First-principles data

Task: estimate the r2SCAN result for tetragonal AuNbTaTi (P4mm, tetragonal).
Answer: calculated density 12.36 g/cm3, mean NN distance 2.804 Å, lattice parameter a 3.334 Å, c lattice constant 6.267 Å and mean Ta-site bond distance (CN = 14) 3.025 Å

Task: estimate the r2SCAN result for orthorhombic MoW4 (Fmmm, orthorhombic) (+1.6% uniaxial strain along [010]) (remark: without LO-TO splitting).
Answer: ω_max(Γ) 239 cm⁻¹

Task: estimate the r2SCAN result for tetragonal AgHgNaSiTe4 (I-4, tetragonal).
Answer: formation enthalpy -0.34 eV atom⁻¹

Task: estimate the HSE06 result for trigonal Ca2CoO3 (P-3m1, trigonal).
Answer: elastic tensor component C44 77.76 GPa, maximum site-projected spin moment 2.720 μ_B, ν (Hill average) 0.301, polycrystalline longitudinal sound velocity 7.144 km s⁻¹, aggregate shear-wave velocity VS 3.808 km s⁻¹ and θD from the mean sound velocity 550.3 K

Task: estimate the r2SCAN+D3(BJ)-ATM result for tetragonal Cd4O8SiSn (I-4, tetragonal) (on the lattice of Zn4SnSiO8).
Answer: lowest zone-center optical phonon frequency (negative if imaginary) 15.51 cm⁻¹

Q: What does MS-PBEl give for TiAuGa2 (P4/mmm) (on the lattice of TiAuAl2)?
A: The calculated electronic band gap is 0.00 eV.

Task: estimate the r2SCAN result for cubic O8Sr6Zr (Fm-3m, cubic) (remark: doubtful).
Answer: harmonic average of the effective mass of holes over crystal directions 1.375 m_0

Q: What does HSE06 give for monoclinic CsNa2Sc3Se6 (Cm, monoclinic)?
A: The calculated electronic band gap is 2.37 eV.

Task: estimate the GFN1-xTB (tight binding) result for trigonal Ge3Sn (P3m1, trigonal) (-2% uniaxial strain along [11-20]).
Answer: E(ε) − E(0) 2.353 meV per atom and uniaxial stress σ (positive in tension) -1.422 GPa

Task: estimate the HSE06+D3(BJ) result for rhombohedral CdSbSe3 (R-3, rhombohedral).
Answer: formation enthalpy -0.27 eV atom⁻¹

Q: What does SG4 give for tetragonal AlI4Na (I-4, tetragonal) (remark: doubtful: it relaxed to a cell whose proportions differ from the given one's by over 8%)?
A: The me* is 0.47 m_0.

When unstrained Nb3Si (Pm-3m) is measured, the volume is 18.79 Å³/atom (diffraction).
Task: estimate the TPSS result for A15 Nb3Si (Pm-3n) (+1% uniaxial strain along [110]).
Answer: average volume per atom 16.8 Å³ per atom

Task: estimate the r2SCAN result for tetragonal Au2Ti (I4/mmm, tetragonal) (+2.4% uniaxial strain along [100], other dimensions held) (remark: without LO-TO splitting).
Answer: ω_max(Γ) 211 cm⁻¹

Task: estimate the PET-OMAD-S (machine-learned potential) result for trigonal CaGe2MgPd2 (P-3m1, trigonal).
Answer: Voigt–Reuss–Hill shear modulus 38.74 GPa, polycrystalline Young's modulus (Hill) 100.2 GPa, elastic tensor component C11 175.7 GPa, elastic tensor component C12 75.55 GPa, elastic tensor component C13 37.71 GPa and elastic tensor component C33 108.3 GPa

Task: estimate the r2SCAN result for tetragonal AlNbO4 (I-4m2, tetragonal) (+1% biaxial strain in the (001) plane) (remark: without LO-TO splitting).
Answer: ω_max(Γ) 684 cm⁻¹

Task: estimate the PBEsol result for tetragonal NiRu2W (I4/mmm, tetragonal).
Answer: B0 311 GPa

Task: estimate the PET-MAD-S 1.6 (machine-learned potential) result for cubic F6MgZr (Fm-3m, cubic).
Answer: formation enthalpy -3.99 eV atom⁻¹

Task: estimate the DD-r2SCANH result for monoclinic AgCsKSb (P21/m, monoclinic) (-3.6% biaxial strain in the (001) plane, other dimensions held).
Answer: calculated electronic band gap 1.98 eV

Task: estimate the r2SCAN result for trigonal Be3Hg2Te6Zn (P3m1, trigonal).
Answer: calculated density 6.296 g/cm3, mean NN distance 2.559 Å, lattice parameter a 4.234 Å, c lattice constant 21.39 Å and first-shell ⟨d⟩ at the Te site 2.608 Å

Task: estimate the RS-DDH result for Cd2SeTe (I-42d) (at 1 GPa).
Answer: calculated direct band gap 1.475 eV

Q: What does optB86b-vdW give for LaTiNiAs2 (I-4m2)?
A: The average volume per atom is 19.2 Å³ per atom.

Q: What does r2SCAN+SOC give for tetragonal Pb2Ru (I4/mcm, tetragonal) (at 3 GPa)?
A: The mean density of states in a window of roughly ±0.2 eV centred on EF is 0.794 states/eV per atom.

Q: What does HSE06+D3(BJ) give for rhombohedral BiGaSe3 (R3m, rhombohedral)?
A: The average volume per atom is 23.8 Å³ per atom.

Q: What does PBEsol give for SnHfSiGeO7 (P1) (-2.4% uniaxial strain along [001])?
A: The E(ε) − E(0) is 2.199 meV per atom and the uniaxial stress σ (positive in tension) is -2.207 GPa.